tetragonal SnHg2Se4 (I-4) | r2SCAN+rVV10 | highest lattice vibrational frequency 248 cm^-1 | highest Γ-point LO phonon wavenumber 246 cm^-1 | phonon band centre 118 cm^-1 | Debye temperature from the mean lattice vibrational frequency 225 K | largest phonon band gap 39 cm^-1 | zero-point vibrational energy 21.9 meV atom⁻¹
orthorhombic RhNbSi (Pnma) | DFT-r2SCAN (remark: may be too low, without LO-TO splitting) | highest lattice vibrational frequency 417 cm^-1
rhombohedral AuCoSe2 (R-3m) | DFT-r2SCAN (remark: has imaginary modes; may be too low, without LO-TO splitting) | highest lattice vibrational frequency 321 cm^-1
orthorhombic CdCa2P2 (Cmc21) | DFT-r2SCAN | highest lattice vibrational frequency 341 cm^-1 | highest Γ-point LO phonon wavenumber 341 cm^-1 | phonon band centre 181 cm^-1 | Debye temperature from the mean lattice vibrational frequency 347 K | largest phonon band gap 0 cm^-1 | zero-point vibrational energy 33.7 meV atom⁻¹
orthorhombic ScAsS3 (Pnma) | r2SCAN+rVV10 | highest lattice vibrational frequency 389 cm^-1 | phonon band centre 217 cm^-1 | Debye temperature from the mean lattice vibrational frequency 416 K | largest phonon band gap 0 cm^-1 | zero-point vibrational energy 40.3 meV atom⁻¹ | constant-volume specific heat (Cv, 298 K) 0.520 kJ/(kg K)
tetragonal VHfGe (I4/mmm) | DFT-r2SCAN | highest lattice vibrational frequency 307 cm^-1 | phonon band centre 189 cm^-1 | Debye temperature from the mean lattice vibrational frequency 362 K | largest phonon band gap 0 cm^-1 | zero-point vibrational energy 35.1 meV atom⁻¹ | constant-volume specific heat (Cv, 298 K) 0.230 kJ/(kg K)
orthorhombic W2ZrO8 (Pmn21) | DFT-r2SCAN | highest lattice vibrational frequency 1043 cm^-1 | phonon band centre 381 cm^-1 | Debye temperature from the mean lattice vibrational frequency 730 K | largest phonon band gap 301 cm^-1 | zero-point vibrational energy 70.8 meV atom⁻¹ | constant-volume specific heat (Cv, 298 K) 0.347 kJ/(kg K) [measured: W2ZrO8 (P213): Debye temperature 311 K (calorimetric, low-temperature heat capacity)]
triclinic CuCd2P2O8 (P-1) | DFT-r2SCAN | highest lattice vibrational frequency 1142 cm^-1 | highest Γ-point LO phonon wavenumber 1127 cm^-1 | phonon band centre 445 cm^-1 | Debye temperature from the mean lattice vibrational frequency 853 K | largest phonon band gap 284 cm^-1 | zero-point vibrational energy 82.7 meV atom⁻¹
MgCo2V2O8 (C2/m) | r2SCAN+U | highest lattice vibrational frequency 909 cm^-1 | highest Γ-point LO phonon wavenumber 906 cm^-1 | phonon band centre 393 cm^-1 | Debye temperature from the mean lattice vibrational frequency 755 K | largest phonon band gap 149 cm^-1 | zero-point vibrational energy 73.2 meV atom⁻¹
rhombohedral SrGa3B4O12 (R32) | DFT-r2SCAN (remark: may be too low, without LO-TO splitting) | highest lattice vibrational frequency 1318 cm^-1
Rb3KS2 (P-4m2) | r2SCAN+rVV10 | highest lattice vibrational frequency 220 cm^-1 | highest Γ-point LO phonon wavenumber 220 cm^-1 | phonon band centre 106 cm^-1 | Debye temperature from the mean lattice vibrational frequency 204 K | largest phonon band gap 22 cm^-1 | zero-point vibrational energy 19.8 meV atom⁻¹
B-Ta2O5 (C2/c) | DFT-r2SCAN | highest lattice vibrational frequency 986 cm^-1 | highest Γ-point LO phonon wavenumber 986 cm^-1 | phonon band centre 382 cm^-1 | Debye temperature from the mean lattice vibrational frequency 733 K | largest phonon band gap 0 cm^-1 | zero-point vibrational energy 71.1 meV atom⁻¹
Rb2CrO4 (Pnma) | DFT-r2SCAN | highest lattice vibrational frequency 976 cm^-1 | highest Γ-point LO phonon wavenumber 976 cm^-1 | phonon band centre 320 cm^-1 | Debye temperature from the mean lattice vibrational frequency 614 K | largest phonon band gap 491 cm^-1 | zero-point vibrational energy 59.5 meV atom⁻¹
rock-salt HfC (Fm-3m) | DFT-r2SCAN | highest lattice vibrational frequency 706 cm^-1 | phonon band centre 362 cm^-1 | Debye temperature from the mean lattice vibrational frequency 695 K | largest phonon band gap 176 cm^-1 | zero-point vibrational energy 67.3 meV atom⁻¹ | constant-volume specific heat (Cv, 298 K) 0.197 kJ/(kg K) [measured: Debye temperature 549 K (calorimetric, per gram-atom basis, average or preferred value, low-temperature heat capacity)]
monoclinic Na2CuN4O12 (P21/c) | DFT-r2SCAN | highest lattice vibrational frequency 1559 cm^-1 | highest Γ-point LO phonon wavenumber 1558 cm^-1 | phonon band centre 528 cm^-1 | Debye temperature from the mean lattice vibrational frequency 1013 K | largest phonon band gap 341 cm^-1 | zero-point vibrational energy 98.2 meV atom⁻¹
rhombohedral SrC2O2N2 (R3c) | DFT-r2SCAN | highest lattice vibrational frequency 1601 cm^-1 | highest Γ-point LO phonon wavenumber 1601 cm^-1 | phonon band centre 647 cm^-1 | Debye temperature from the mean lattice vibrational frequency 1241 K | largest phonon band gap 146 cm^-1 | zero-point vibrational energy 120.3 meV atom⁻¹